First-principles data

crystal & space group & system & functional & remark & calculated VBM–CBM gap [eV] & experiment \\
\hline
boron nitride (BN) & P$\bar{6}$m2, #187 & - & HSE03 & - & 0.00 & BN (hexagonal, P63/mmc): band gap = 5.9 eV \\
GeSi$_{3}$C$_{3}$Sn & Pm, #6 & at 7.5 GPa & LDA & - & 0.00 & - \\
zinc-blende cadmium telluride & F$\bar{4}$3m, #216 & at 4 GPa & HSE06@PBE & - & 1.72 & CdTe (F-43m) at ambient pressure: band gap = 1.47 eV (direct) \\
barium selenite (BaSeO$_{3}$) & P2$_{1}$/m, #11 & in the unit cell of SrSeO$_{3}$ & HSEsol & - & 4.89 & - \\
BiAsSeTe$_{2}$ & R3m, #160 & - & GW (G0W0@PBEsol) & doubtful: the step to a band edge, which was taken from another method's bands, may not hold here & 0.00 & - \\
ordered Mg$_{0.25}$Zn$_{0.75}$O & P3m1, #156 & (0001)-plane biaxial strain: -2.4% & PBEsol & - & 1.08 & Mg0.25Zn0.75O (alloy, wurtzite, P63mc): band gap = 3.8 eV (film, 300 K, optical absorption) \\
ordered ScIn$_{0.5}$Al$_{0.5}$O$_{3}$ & R3, #146 & - & RPBE & - & 3.72 & - \\
TaVMo2O11 & R3m & on the lattice of TaNbMo2O11 & HSE06 & - & 2.42 & - \\